DFT results

Compound & Space group & expt. & Method & Result \\
\hline
monoclinic Ca$_{2}$MoO$_{6}$Ta & No. 11 & - & r²SCAN+U & net magnetic moment μ 0.00 μ_B/atom \\
perovskite ErLaO$_{3}$ & - & volume 15.00 Å³/atom (diffraction) & HSE06 hybrid DFT & V/N 14.9 Å^3/atom \\
B31 GeRh & - & density 9.7 g/cm³ (orthorhombic) & DFT (PBEsol) & mass density 9.83 g/cm3; formation energy with respect to competing phases -61 meV atom⁻¹; DOS at the Fermi level 0.51 per eV per atom \\
orthorhombic Fe$_{3}$Ga$_{2}$Si$_{4}$ & No. 63 & - & r2SCAN meta-GGA & calculated bandgap 0.00 eV \\